First-principles data

AM05 gives Co1 Ni1 Si2 Zr2 in R-3m, no. 166 a density of states within about 0.2 eV of the Fermi level of 0.795 states/eV per atom.

DFT-PBEsol gives ordered SnCdSe₁.₅Te₀.₅ in C2/m, no. 12 a theoretical band gap of 0.00 eV.

r2SCAN-L gives CaCrO2 in P4/mmm (on the lattice of CaCuO2) a density of states within about 0.2 eV of the Fermi level of 0.544 states/eV per atom, a mean Fermi velocity of 2.524 10⁵ m/s, a spin polarisation near the Fermi level of 76.57 % and a largest spin moment on one atom of 2.590 μB.

GW (G₀W₀@r2SCAN) gives weberite-type La₃NbO₇ in Pnma, no. 62 ((100) in-plane biaxial strain of -2.4%) a theoretical smallest direct gap of 4.619 eV.

MACE-MPA-0 (machine-learned potential) predicts that Fe6 Ga2 N1 in Fm-3m, no. 225 has an energy of formation of -0.17 eV per atom.

GFN1-xTB (tight binding) gives Ge11 Sn1 in C222, no. 21 a transverse speed of sound in a polycrystal of 2.531 km/s and an elastic Debye temperature of 288.2 K.

DFT (r2SCAN) gives Bi1 Ca1 Cu1 in Pnma, no. 62 (remark: doubtful: it relaxed to a cell whose proportions differ from the given one's by over 8%) an energy relative to the P63/mmc structure of 1.98 meV/atom.

hybrid DFT (HSE06) predicts that YTaBi2O8 in Cmm2 (remark: doubtful: it includes the strain energy of another functional's geometry) has an energy relative to the Cmmm order of -44.81 meV/atom.

DFT (r2SCAN) gives Fe1 Ge2 Mg6 in P-62m, no. 189 ((11-20) in-plane biaxial strain of -1.5%) a density of states within about 0.2 eV of the Fermi level of 0.383 states/eV per atom, a spin polarisation near the Fermi level of -17.13 %, a largest spin moment on one atom of 2.728 μB and a mean in-plane stress, positive in tension of -2.162 GPa.

Experiment gives ZrO2 (phase not stated) a formation enthalpy of -1100.6 kJ/mol, or -3.8023 eV/atom (298 K). DFT (r2SCAN) predicts that anatase-type ZrO2 in I41/amd has an energy of formation of -3.70 eV per atom.

As measured, unstrained CdTiO3 (Pnma) has a band gap of 2.8 eV (powder, diffuse reflectance). GW (G₀W₀@PBE) gives cadmium metatitanate in Pnma, no. 62 (+1.6% [001] uniaxial strain) a theoretical band gap of 3.54 eV.

r2SCAN+D3(BJ) gives C2 N2 Se1 in Pbca, no. 61 (using the C₂N₂S cell parameters) (remark: doubtful: the result may have an error that comes from the set-up or the analysis) a mean electron mass of 1.39 electron masses.

vdW-DF3-opt1 predicts that ordered Ga₀.₂Al₀.₈As₀.₈Sb₀.₂ in I-4m2, no. 119 has a volume of 24.2 Å³ per atom.

DFT-PBEsol gives ordered Sr₀.₅Ca₀.₅Au₂Sn₂ in P4mm, no. 99 (remark: doubtful: the k-mesh, or the interpolation on it, may be too coarse) a density of states within about 0.2 eV of the Fermi level of 0.400 states/eV per atom.

WC gives Ca1 Se2 Y1 in R-3m, no. 166 a density of states within about 0.2 eV of the Fermi level of 0.378 states/eV per atom and a mean Fermi velocity of 6.177 10⁵ m/s.

PET-MAD-S 1.6 (machine-learned potential) gives Au1 Pd1 Zn2 in P4/mmm, no. 123 (remark: doubtful: it relaxed to a cell whose proportions differ from the given one's by over 8%) an elastic constant C44 of 53.71 GPa and a Poisson's ratio (Hill average) of 0.418.

WC predicts that Ag2 Cu3 Sn1 in Amm2, no. 38 (+2.4% [100] uniaxial strain) has a theoretical band gap of 0.00 eV.

HSEsol predicts that InAlO3 in R3c (-2% biaxial strain in the (10-10) plane) has a theoretical smallest direct gap of 4.076 eV.

PBEsol+D3(BJ) predicts that C5H4N2Se2 in P21/m (at 1.5 GPa) has a theoretical band gap of 0.00 eV.

r2SCAN+D4 predicts that C₆H₁₄N₄O₆ in P2₁/c, no. 14 has a theoretical smallest direct gap of 3.559 eV.

DFT (LDA) gives Na1 O2 Ta1 in P6₃/mmc, no. 194 a volume of 10.5 Å³ per atom.

DFT (r2SCAN) predicts that sodium octafluorotantalate in C2/c, no. 15 ((100) in-plane biaxial strain of +1%) has a longest distance from F to its first shell of neighbours of 2.534 Å and a strain normal to the (100) plane of -0.685 %.

DFT (r2SCAN) gives Au3B2 in Imma a theoretical band gap of 0.00 eV.

DFT-PBEsol gives Ga2 Ni3 Zn3 in Pmmm, no. 47 a bulk modulus of 148 GPa.